DFT results

| crystal | space group | case | method | remark | result | measured |
|---|---|---|---|---|---|---|
| VS2IBr | #2 | - | MACE-MPA-0+D3(BJ) (machine-learned potential) | doubtful: it relaxed to a cell whose proportions differ from the given one's by over 8% | formation energy -0.79 eV per atom | - |
| Sr5LaMg2Ag4 | #139 | - | SevenNet-l3i5 (machine-learned potential) | - | lowest ω_opt(Γ) (< 0 if imaginary) 39.06 1/cm | - |
| Gd3CuO6 | #2 | - | PBEsol+SOC | - | theoretical VBM–CBM gap 0.33 eV | - |
| KMgSb | #194 | - | HSE | - | theoretical VBM–CBM gap 1.58 eV | - |
| YLa2Ga3 | #123 | - | MACE-MPA-0 (machine-learned potential) | - | G_VRH 24.92 GPa; Hill Young's modulus E_H 65.34 GPa; elastic stiffness coefficient c11 74.44 GPa; elastic stiffness coefficient c12 45.54 GPa; elastic stiffness coefficient c13 49.93 GPa; elastic stiffness coefficient c33 80.96 GPa | - |
| SnSi3Ge6 | #8 | - | HSE | - | hole conductivity effective mass (directional harmonic mean) 0.132 m_0; alloy formation enthalpy from the Imm2 parent compounds SnGe9 and SnSi9 14.31 meV/atom | - |
| BaCaAg2Te2F2 | #99 | - | PET-MAD-S 1.6 (machine-learned potential) | - | V/N 23.0 Å³ per atom | - |
| In3BP3As | #160 | - | r²SCAN | - | V/N 22.9 Å³ per atom | - |
| Cs2Nb2TeSSe4 | #1 | - | PET-MAD-S 1.6 (machine-learned potential) | - | formation energy -1.07 eV per atom | - |
| HgZnSn2P4 | #82 | - | GGA-PBEsol | - | theoretical E_g^dir 0.231 eV | - |
| Ga2BN2P | #44 | - | GGA-PBEsol | - | V/N 11.5 Å³ per atom | - |
| orthorhombic LaScO3 | Pnma | - | HSE | - | V/N 13.3 Å³ per atom | volume 13.31 Å³/atom (diffraction) |
| Nb2Pt | I4/mcm | at 12 GPa | GGA-PBEsol | without LO-TO splitting | highest-frequency Γ mode without LO–TO splitting 291 1/cm | - |
| α-silver gallate | #166 | +2% [11-20] uniaxial strain | HSE | without LO-TO splitting | highest-frequency Γ mode without LO–TO splitting 671 1/cm | unstrained AgGaO2 (3-layer polytype, R-3m): highest zone-centre phonon 674 cm⁻¹ (powder, Raman) |
| CdTe (cadmium(II) telluride) | #8 | - | bond-order (force field) | - | highest Γ-point phonon frequency of the simulation cell 184.6 1/cm | - |
| K4Na3LiS2Se2 | #42 | - | r²SCAN | - | V/N 26.3 Å³ per atom | - |
| RbKAuAs | Ama2 | at 1.5 GPa | GGA-PBEsol | without LO-TO splitting | highest-frequency Γ mode without LO–TO splitting 221 1/cm | - |
| Na2CdCl4 | #65 | - | DD-RSH-CAM | - | theoretical VBM–CBM gap 7.60 eV | - |
| Pd2PtAg | #123 | - | HSE | - | elastic stiffness coefficient c44 61.86 GPa | - |
| Ga2MoWO8F2 | #115 | -0.8% [100] uniaxial strain | DSH | - | theoretical VBM–CBM gap 6.72 eV | - |
| Pd5SnSe2 | #139 | ε_biax = +3% in the (001) plane | r2SCAN+D3(BJ) | doubtful | E(ε) − E(0) 10.24 meV/atom | - |
| Al5P3As2 | Imm2 | at 2 GPa | r²SCAN | - | a 3.899 Å; lattice parameter b 19.48 Å; lattice parameter c 5.508 Å; mass density 2.998 g cm⁻³; mean NN distance 2.370 Å; minimum first-shell coordination distance d_min of As 2.420 Å | - |
| PdAuNiSn2 | #156 | ε_biax = +0.5% in the (10-10) plane | r²SCAN | - | density of states within about 0.2 eV of the Fermi energy 0.372 states/eV per atom; E(ε) − E(0) 0.260 meV/atom; average in-plane stress (tensile positive) 0.557 GPa | - |
| Mg2HgZn5Se8 | #156 | - | r²SCAN | - | hole conductivity effective mass (directional harmonic mean) 0.402 m_0 | - |
| LaFeGe | #109 | - | HSE | not the ground state | magnetic moment 1.00 μB/atom | - |
| FeBe3 | #123 | - | HSE | not the ground state; doubtful: it relaxed to a cell whose proportions differ from the given one's by over 8% | formation energy -0.04 eV per atom | - |
| Cd2Si2PAs3 | #5 | - | SG4 | - | G_VRH 32.45 GPa; Hill Young's modulus E_H 84.66 GPa; ν_H 0.304; polycrystalline P-wave velocity 4.864 km s⁻¹; S-wave velocity of the polycrystalline material 2.579 km s⁻¹; θ_D^el 302.5 K | - |
| TiSiS4 | #141 | - | GGA-PBEsol | - | hole conductivity effective mass (directional harmonic mean) 0.980 m_0; G_VRH 45.96 GPa; Hill Young's modulus E_H 118.3 GPa; elastic stiffness coefficient c11 151.2 GPa; elastic stiffness coefficient c12 38.01 GPa; elastic stiffness coefficient c13 57.48 GPa | - |
| Ta3W2 | #139 | - | EAM (force field) | without LO-TO splitting | highest-frequency Γ mode without LO–TO splitting 164 1/cm | - |
| KNaPb2Br6 | #146 | - | BEEF-vdW | - | theoretical E_g^dir 2.991 eV | - |
| TaVMoP3 | #8 | - | SCAN | doubtful: it includes the strain energy of another functional's geometry | formation energy -0.80 eV per atom | - |
| half-Heusler magnesium silver antimonide | - | - | r2SCAN-L | - | density of states within about 0.2 eV of the Fermi energy 0.146 states/eV per atom | - |